Simulation summary

crystal & symmetry & system & measured & method & calculated energy gap [eV] \\
\hline
ordered Mg$_{0.5}$Zn$_{0.5}$O & P4/mmm, #123 & -0.75% biaxial strain in the (100) plane & Mg0.5Zn0.5O (alloy, P63mc): band gap 4.5 eV (film) & GW (G₀W₀@PBE) & 3.12 \\
ordered MoS$_{0.25}$Se$_{1.75}$ & Pm, #6 & +1% uniaxial strain along [100] & - & PBE0@PBE & 1.98 \\
TiSiO4 & P2 & -1.2% uniaxial strain along [010] & - & HSE06 & 5.31 \\
Ta$_2$O$_5$ & Pmmn, #59 & - & Ta2O5 (phase not stated): band gap 4.0 eV (approximate) & WC & 2.09 \\
NaSbSeTe & - & sheet, +1.2% uniaxial strain along a shortest lattice vector & - & HSEsol & 0.50 \\
cubic HfO$_2$ & Fm$\bar{3}$m, #225 & - & HfO2 (phase not stated): band gap 5.8 eV (approximate) & PBE0@PBE & 6.26 \\
wurtzite MgTe & P6$_3$mc, #186 & started as wurtzite & band gap 3.49 eV (β, wurtzite, direct) & HSE06@PBE & 3.14 \\
CsCl-type CsBr & Pm-3m & +2.4% biaxial strain in the (110) plane, other dimensions held & unstrained CsBr (CsCl type, Pm-3m): band gap 7.3 eV (mostly low-temperature values) & GW (G₀W₀@PBE) & 6.73 \\
HfZr$_2$SiO$_8$ & I$\bar{4}$, #82 & at 20 GPa & - & PBEsol & 4.27 \\
ScGaO3 & P63/mmc & +2% uniaxial strain along [0001] & - & r2SCAN & 3.42 \\
NbSn2S6 & P-3m1 & on the lattice of VSn2S6 & - & PBE+D3(BJ) & 0.00 \\
BiMnSe3 & C2/m & on the lattice of BiMnS3 & - & r2SCAN+rVV10 & 0.00 \\
KNbO$_2$S & P4mm, #99 & - & - & GW (G₀W₀@PBE) & 2.91 \\
dyscrasite (Ag$_3$Sb) & Pmm2, #25 & +1% biaxial strain in the (100) plane & unstrained Ag3Sb (phase not stated): band gap 0 eV (metallic, no gap) & r2SCAN & 0.00 \\
InGe$_2$TaTe$_8$ & Cm, #8 & +1.5% uniaxial strain along [010] & - & r2SCAN & 0.00 \\
Mg$_6$LuSc & P$\bar{6}$m2, #187 & +3.6% shear strain between [11-20] and [0001] & - & r2SCAN & 0.00 \\
InAlO$_3$ & Cm, #8 & -3% biaxial strain in the (001) plane & - & PBE0@PBE & 4.16 \\
orthorhombic NaOH & - & - & - & HSEsol & 4.41 \\
GaN & - & - & band gap 3.5 eV (wurtzite) & PBEsol0 & 3.44 \\
RbH & Fm-3m & on the lattice of CsH & unstrained RbH (Fm-3m): optical gap 4.91 eV (at an unstated temperature, by optical transmission) & GW (G₀W₀@PBE) & 5.29 \\
FeOCl-type ZrNBr & - & - & - & LDA (VWN) & 1.72 \\
IrCuAl & Fmmm, #69 & - & - & LDA & 0.00 \\
Fe$_3$Co$_2$Ni & Cmmm, #65 & +1% biaxial strain in the (001) plane & - & PBE & 0.00 \\
ordered Ge$_{0.2}$Si$_{0.8}$ & R3m, #160 & -0.75% biaxial strain in the (0001) plane & Ge0.2Si0.8 (alloy, amorphous): optical gap 1.62 eV (film, hydrogenated (a-Si1-xGex:H), glow discharge) & GFN1-xTB (tight binding) & 0.37 \\